Computed values

According to r²SCAN, ZrSiC2 [R3m] has a calculated widest band gap in the vicinity of the Fermi level of 1.377 eV and a calculated energy gap between occupied and unoccupied states of 1.377 eV.

According to GGA-PBEsol, the Cs2GeCS(11-20) surface [P-6m2] (3.6 Å film) (remark: doubtful: the cells may differ in a second way, such as a distortion that only some of them made, so their differences needn't come from the stated change) has a mean NN distance of 2.726 Å, a height difference between the highest and lowest nuclei in the film of 2.839 Å and a shortest interatomic distance d_min of 1.786 Å.

According to SevenNet-l3i5+D3(BJ) (machine-learned potential), GaInS3 [R32] has a polycrystalline shear modulus in the Voigt-Reuss-Hill approximation of 20.99 GPa, a Young's modulus (Voigt–Reuss–Hill average) of 58.17 GPa, a C11 of 132.3 GPa, a C12 of 83.87 GPa, a C13 of 53.35 GPa and a C33 of 123.6 GPa.

At the GGA-PBEsol level, the GeSiN2O(010) surface [Cm] (4.5 Å film) shows a calculated lowest direct band-gap energy E_dir of 0.856 eV.

According to PW91, Au substituting for Ag in Ag [Fm-3m] (3.7% Au) has a DOS within ~0.4 eV of E_F of 0.311 states/eV per atom.

According to r²SCAN+rVV10, SnCa2O4 [Pbam] has an average volume per atom of 12.9 Å3/atom. Experimentally, it has a volume of 13.02 Å³/atom (diffraction).

According to GGA-PBEsol, a neutral vacant aluminum site in AlIn2P3 [P3m1] (24-atom cell, from the pure elements) (remark: doubtful) has a formation energy E_f of 4.57 eV.

At the rVV10 level, a neutral vacant zirconium site (next to 8 As and 1 Se) in Zr2As3Se [P4mm] (24-atom cell) shows a DOS within ~0.4 eV of E_F of 0.332 states/eV per atom.